How well do first-principles methods describe Th2Au (I4/mcm)?

### Lattice constant c
| source | value | notes |
|---|---|---|
| r2SCAN | 6.015 Å | calculated |
| experiment | 5.95 Å | CuAl2 type |
| experiment | 5.989 Å | diffraction |

### Band gap
| source | value | notes |
|---|---|---|
| PBEsol | 0.00 eV | calculated |
| r²SCAN+rVV10 | 0.00 eV | calculated |
| LDA | 0.00 eV | calculated |
| r2SCAN | 0.00 eV | calculated |
| optB86b-vdW | 0.00 eV | calculated |
| PBE | 0.00 eV | calculated |
| experiment | 0 eV | a metal, no gap |